Computed values

According to HSE, monoclinic Sr6SSe3Te2 [C2/m] (remark: doubtful: two programs disagree under PBEsol) has a calculated band gap E_g of 2.7 eV.
At the optB88-vdW level, orthorhombic Y3InS6 [Cmc21] shows a calculated band gap E_g of 2.0 eV.
At the GGA-PBEsol level, hexagonal Ga2GeN [P63/mmc] (at 3 GPa) shows a calculated band gap E_g of 0.0 eV.
At the HSE06+D3(BJ) level, GeCl2F2 [Fdd2] shows a calculated band gap E_g of 6.2 eV.
According to HSE, monoclinic BeCuGaSe3 [Cc] has a calculated band gap E_g of 2.1 eV.
At the LDA level, monoclinic C10H2I2O2S2 [C2/c] shows a calculated band gap E_g of 0.7 eV.
At the B3LYP level, monoclinic C24H16S2 [P21] (at 1 GPa) shows a calculated band gap E_g of 2.9 eV.
According to evGW0@r2SCAN, monoclinic AgCNS [C2/c] has a calculated band gap E_g of 3.9 eV. In experiments on AgCNS (C2/c), the band gap is 3.4 eV (powder, nanostructure, diffuse reflectance).